DFT results

formula  space group  system  theory  remark  result  observed
rhombohedral NaBiS2  R3m, #160  -  HSE06  -  calculated density 5.039 g/cm³; avg. NN distance r_NN 2.851 Å; unit-cell edge length a 4.000 Å; lattice parameter c 21.12 Å; ⟨d_NN⟩ (Bi site, 6-fold coordination) 2.824 Å  -
rhombohedral Ge3Si2  R-3m, #166  -  LDA  -  V/N 21 Å³/atom  -
orthorhombic Ba2SnO4  Fddd, #70  -  SevenNet-l3i5 (machine-learned potential)  -  Hill shear modulus 21.49 GPa; VRH Young's modulus 57.91 GPa; Poisson's ratio from the Hill-averaged bulk and shear moduli 0.348; polycrystalline longitudinal sound velocity 4.214 km s⁻¹; transverse sound velocity v_t of the polycrystalline aggregate 2.036 km s⁻¹; Debye temperature derived from elastic moduli 247.2 K  -
tetragonal Ti3Au  P4/mmm, #123  ε_biax = +2% in the (001) plane  HSE12s  -  lowest zone-centre optic mode frequency (negative when imaginary) 98.17 cm-1  -
tetragonal AlPN2  P-4m2, #115  in the AlBN2 lattice  PBEsol  -  average DOS within approximately ±0.2 eV of the Fermi level 0.352 states/eV per atom; mean carrier speed at the Fermi energy 5.925 10⁵ m/s  -
monoclinic LiCu2VSe2S2  P2, #3  -  PBEsol  -  V/N 22 Å³/atom  -
monoclinic VO4  C2/c, #15  -  DSH  -  calculated E_gap 3.0 eV  -
Sn2Ge2STe3  Pm  -  LDA  -  Hill shear modulus 17.10 GPa; VRH Young's modulus 43.68 GPa; highest zone-center phonon frequency of the computed cell 251.2 cm-1; Poisson's ratio from the Hill-averaged bulk and shear moduli 0.278  -
monoclinic LaBrI2  P21/m, #11  -  r2SCAN+D3(BJ)  without LO-TO splitting  highest optical phonon frequency at Γ 139 cm-1  -
In4GaAs4Sb  R3m  -  HSE06  doubtful: the gap is so narrow that the bands may be inverted  directional harmonic mean hole mass ⟨1/m_h*⟩⁻¹ 0.061 mₑ  -
Ti2IrAl5  C222  -  rSCAN  -  average DOS within approximately ±0.2 eV of the Fermi level 0.469 states/eV per atom  -
monoclinic TaNbSi4  Cm, #8  -  LDA (VWN)  -  average DOS within approximately ±0.2 eV of the Fermi level 0.562 states/eV per atom  -
trigonal SrCa2Te3  P-3m1, #164  -  HSE12  -  calculated smallest valence-to-conduction band gap at the same k-point 3.651 eV  -
rock-salt BaTe  -  -  OFR2  -  V/N 42 Å³/atom  volume = 42.62 Å³/atom (diffraction)
CsLiZnF6  P312  on the lattice of CsLiHgF6  PBEsol  -  average DOS within approximately ±0.2 eV of the Fermi level 1.492 states/eV per atom  -
monoclinic Sc2C3N6  C2/m, #12  -  PBEsol  -  directionally averaged long-wavelength refractive index 2.429  -
trigonal TiZrTaS6  P3m1, #156  -  r2SCAN+D3(BJ)  -  average DOS within approximately ±0.2 eV of the Fermi level 0.330 states/eV per atom; Hill shear modulus 30.04 GPa; VRH Young's modulus 73.03 GPa; elastic stiffness c11 153.3 GPa; elastic stiffness c12 33.79 GPa; elastic stiffness c13 9.23 GPa  -
orthorhombic GaNbO4  Cmcm, #63  -  PBEsol  -  lowest zone-centre optic mode frequency (negative when imaginary) 125.6 cm-1; average high-frequency dielectric constant 4.161; directionally averaged long-wavelength refractive index 2.040  -
monoclinic CaFe2I6  C2/m, #12  in the PbFe2I6 lattice  BEEF-vdW  -  net spin moment 0.9 Bohr magnetons per atom  -
tetragonal Pb2TiZrO6  P4mm, #99  -  r2SCAN  -  calculated E_gap 2.1 eV  -
Ti2CO  R3m  -  PBEsol  -  V/N 10 Å³/atom  -
hexagonal YIrAl  P-62m, #189  -  HSEsol  -  V/N 19 Å³/atom  -
monoclinic B4N2AsP  Pm, #6  -  PBEsol  -  formation enthalpy -0.2 eV per atom  -
tetragonal Cs2CaMgAs2  P-4m2, #115  -  HSE06  -  unit-cell edge length a 4.908 Å; lattice parameter c 8.515 Å; calculated density 3.886 g/cm³; avg. NN distance r_NN 3.187 Å; mean nearest-neighbour (NN) distance of magnesium for a coordination number of 4 2.876 Å  -
MoPt2  Immm  -  LDA  -  lowest zone-centre optic mode frequency (negative when imaginary) 110.0 cm-1  -
cubic CoPtGe  F-43m, #216  in the RhPtGe lattice  HSE06  -  lowest zone-centre optic mode frequency (negative when imaginary) 160.0 cm-1  -
cubic Ca6SnPbNF  F-43m, #216  -  SevenNet-0 (machine-learned potential)  -  V/N 24 Å³/atom  -
Ca2BiI  R-3m  -  PET-MAD-S 1.6 (machine-learned potential)  -  lowest zone-centre optic mode frequency (negative when imaginary) 46.80 cm-1  -
SnSi7  R3  -  r2SCAN  -  V/N 20 Å³/atom  -
orthorhombic SiS2  Pna21, #33  ε_biax = -0.75% in the (001) plane  HSE06  -  longest S bond length in the first coordination shell 2.147 Å; relative change in the (001) interplanar spacing 0.143 %  -
orthorhombic BaAgSnSb  Cmcm, #63  in the BaCuSnSb lattice  MACE-MPA-0 (machine-learned potential)  -  lowest zone-centre optic mode frequency (negative when imaginary) -34.07 cm-1  -
CsKH2S2  Pm  +1% biaxial strain in the (100) plane  evGW@r2SCAN  -  calculated smallest valence-to-conduction band gap at the same k-point 6.367 eV  -